Calculated properties

Compound; Space group; Case; Functional; Calculated band-gap energy [eV]; observed
TaW₃; No. 71; -; HSE06; 0.00; -
ZrPd₂O₆; No. 162; -; HSE06; 2.91; -
ordered Cd₀.₆Zn₀.₄Te; No. 8; (010)-oriented surface, 6.7 Å film; HSE06; 2.38; Cd0.6Zn0.4Te (alloy, F-43m): band gap 1.84 eV (film, 4.5 K, exciton photoluminescence plus binding energy)
In₂GeS; No. 122; (110)-oriented surface, 8.5 Å film; TASK; 1.72; -